Calculated properties

* LaMoN3 in No. 11, +2% biaxial strain in the (001) plane, other dimensions held: PBEsol me* 0.93 m0
* ordered SnSe0.5Te0.5, free-standing 2D crystal, +1% biaxial strain in its plane: HSE06 me* 0.17 m0
* MgZnC in No. 93: LDA absorption edge at α = 10 μm⁻¹ 1.920 eV, R at 589 nm 35.73 %, real part of the complex refractive index at 589 nm 3.865, 589 nm extinction coefficient 0.623, real part of the complex refractive index at 193 nm 1.652, 193 nm extinction coefficient 2.717
* C14H12N2Se4 in No. 2: N12 (remark: doubtful: it includes the strain energy of another functional's geometry) E_form 0.05 eV atom⁻¹
* La2Mn2O5 in Pbam, +3% shear strain between [001] and [010]: r2SCAN net magnetic moment μ 0.89 μ_B/atom
* SbS2 in No. 12, started as C2/m: B1WC calculated electronic band gap 1.77 eV
* ordered Pt3In0.5Al0.5 in No. 123: r2SCAN-L V/N 15.8 Å³ per atom
* CF5NS2 in P-1: rev-vdW-DF2 calculated electronic band gap 2.77 eV
* WGeO4 in No. 52: HSE06 calculated lowest direct bandgap 1.991 eV
* Fe7SnAl4 in P-3m1: SevenNet-l3i5 (machine-learned potential) C44 49.97 GPa, Poisson's ratio (Voigt–Reuss–Hill average) 0.366, aggregate compressional wave velocity VP 5.751 km/s, S-wave velocity of the polycrystalline material 2.642 km/s, Debye temperature derived from elastic moduli 377.0 K
* Mo2B in No. 162: r2SCAN calculated electronic band gap 0.00 eV; vs measured: Mo2B (I4/mcm): band gap 0 eV (a metal, no gap)
* L21 TiCu2Al: r2SCAN bulk modulus K 149 GPa
* MgBeHg4Se6 in P3m1: SevenNet-0 (machine-learned potential) (remark: without LO-TO splitting) maximum zone-center phonon frequency (no LO-TO splitting) 468 cm⁻¹
* pyrite-type SiN2: PBEsol me* 0.64 m0
* Zn4STe3 in P3m1: GAM direction-averaged hole mass mh (harmonic mean) 0.237 m0, GH 20.61 GPa, isotropic Young's modulus in the Voigt–Reuss–Hill (VRH) scheme 52.54 GPa, C11 65.93 GPa, C12 29.24 GPa
* CrN in No. 139, -2% uniaxial strain along [100]: r2SCAN V/N 8.9 Å³ per atom; vs measured: unstrained CrN (Fm-3m): volume 8.92 Å³/atom (diffraction)
* MnFe2PtPd2 in No. 99: HSE03 net magnetic moment μ 0.00 μ_B/atom
* TiMnRh2 in No. 47: MS0 (remark: doubtful: it includes the strain energy of another functional's geometry) E_form -0.73 eV atom⁻¹
* In4SiS3 in No. 47: PBEsol (remark: doubtful: it relaxed to a cell whose proportions differ from the given one's by over 8%) electronic density of states near the Fermi level (within about 0.4 eV) 0.301 states/eV per atom, E − E(I4/mmm ordering) 7.705 meV atom⁻¹
* ordered Cd0.25Mg0.75Se0.5Te0.5 in No. 160: MACE-MPA-0 (machine-learned potential) (remark: without LO-TO splitting) maximum zone-center phonon frequency (no LO-TO splitting) 287 cm⁻¹
* Co4N in No. 221: r2SCAN V/N 10.2 Å³ per atom
* AgPd2Sn4 in No. 166: r2SCAN V/N 22.1 Å³ per atom
* ordered In0.5Ga0.5B2As3 in No. 8, -3% uniaxial strain along [001]: PBE0 calculated electronic band gap 1.40 eV
* CdTiO3 in No. 140: HSE06 calculated lowest direct bandgap 3.296 eV; vs measured: CdTiO3 (Pnma): band gap 2.8 eV (powder, diffuse reflectance)
* NbMn8Co3 in No. 156: PBEsol+DMFT maximum long-time d-shell magnetic moment in the paramagnetic phase 0.588 Bohr magnetons, maximum equal-time d-shell moment 2.086 Bohr magnetons, quasiparticle mass renormalisation 1.654
* Ag3HfF7 in No. 160: r2SCAN absorption edge at α = 10 μm⁻¹ 3.327 eV, R at 589 nm 8.907 %, real part of the complex refractive index at 589 nm 1.849, 589 nm extinction coefficient 0.051, real part of the complex refractive index at 193 nm 1.789, 193 nm extinction coefficient 0.411
* Fe7InN2 in Fm-3m, -0.75% biaxial strain in the (001) plane: PBEsol+SOC net magnetic moment μ 1.16 μ_B/atom
* Ta4FeCu3 in P4/mmm: PBEsol E_form 0.08 eV atom⁻¹
* V7Co in No. 229: PBEsol (remark: without LO-TO splitting) maximum zone-center phonon frequency (no LO-TO splitting) 301 cm⁻¹
* Sr2NiAu in No. 194: WC calculated electronic band gap 0.00 eV
* CaF2 in Fm-3m, +3% biaxial strain in the (110) plane: LDA me* 0.54 m0
* Ni2Ge in No. 129: r2SCAN V/N 12.1 Å³ per atom